Simulation summary

Y2O2(O2) (C2/m, monoclinic) by an estimate of Ce³⁺'s light (r2SCAN+U ΔSCF and a learned potential's force constants) -> estimated Stokes shift of Ce³⁺ 0.42 eV, estimated width of each of Ce³⁺'s two emission bands at 300 K 299 meV
Cu2InGaTe2Se2 (C2, monoclinic), H_{i} by r2SCAN+rVV10, against HSE06's band edges -> defect's deepest level, from the nearer band edge 0.37 eV, defect's donor level, below the conduction-band bottom 0.37 eV, defect's acceptor level, above the valence-band top 0.61 eV, formation energy of interstitial H⁺ at the valence-band top 1.23 eV
FeSb2Se4 (C2/m) by r2SCAN+rVV10 -> shear modulus 11 GPa, Young's modulus 30 GPa
Fe5Co4Ge(110) (C2/m, monoclinic) by r2SCAN -> work function 4.46 eV
Ir2ZrIn (I4/mmm) by r2SCAN -> energy of formation -0.73 eV/atom
Gd2Mo3O12 (C2/c), (010) surface by r2SCAN+U+rVV10 -> surface energy 0.65 J/m2
Zr2CuGe4 (Cmcm, orthorhombic) by r2SCAN+rVV10 -> elongation of the equilibrium shape 1.07, flatness of the equilibrium shape 1.04, share of the equilibrium shape on its main form of face 25 %, mean surface energy of the equilibrium shape 1.676 J/m², formation energy of a 5 nm particle -0.369 eV per atom, sphericity of the equilibrium shape 0.95
Mg2IrSn (P63/mmc, hexagonal) by PBEsol -> volume 19.0 Å³/atom
Zr3Ru5Si2(311) (P4/mbm, tetragonal) by RPBE -> adsorption energy of H by RPBE -0.921 eV
MgHg3Se4 (P-43m, cubic) by HSE06 -> energy of formation -0.58 eV/atom
rock-salt neodymium antimonide by r2SCAN (remark: 4f moments left out) -> net moment 0.00 μB/atom; vs experiment: saturation moment per atom = 1.405 μB (single crystal, in a saturating field, 1.8 K, high-field magnetization)
ScIrO4 (P21/c, monoclinic) by r2SCANh -> largest atomic moment 0.77 μB, magnetisation 0.00 T, lead of parallel spins over the best other order -46 meV per magnetic atom